Simulation summary

## PtNi3 [Pm-3m], same cell size and shape as Ni3Fe
revPBE results
net spin moment: 0.62 μB/atom
experiment: unstrained PtNi3 (Cu3Au type (L1_2), ordered, Pm-3m): saturation moment per atom = 0.38 μB (annealed, ordered; extrapolated to 0 K)

## GaInAsSb [Pmm2]
DFT-PBE results
min. optical phonon freq. at Γ (imag. as negative): 48.99 cm^-1

## CuAl2 [Fm-3m], on the lattice of PtAl2
DFT-PBE results
Debye temperature (elastic): 435.5 K
experiment: unstrained CuAl2 (I4/mcm): Debye temperature = 402 K (single crystal, from elastic constants, pulse-echo-overlap elastic constants at 4.2 K)

## AlFe2BiO6 [R3], (0001) biaxial strain, ε = -4.5%
DFT-PBE results
largest local magnetic moment (spin contribution): 3.352 Bohr magnetons
ΔE vs. the undeformed cell: 41.71 meV/atom
average in-plane normal stress (+ tensile, − compressive): -12.82 GPa